First-principles data

Formula, Symmetry, Theory, Atomic volume [Å3/atom], measured
CuK7O24Ta8, "P4mm, no. 99", r2SCAN meta-GGA, 12.7, -
Hf3InSe6, "P-31m, no. 162", r²SCAN+rVV10, 28.6, -
I3Y, "R-3, no. 148", r²SCAN+rVV10, 42.2, "volume 42.23 Å³/atom (293 K, diffraction)"
AlC23NSi23, "Pm, no. 6", r2SCAN meta-GGA, 10.3, -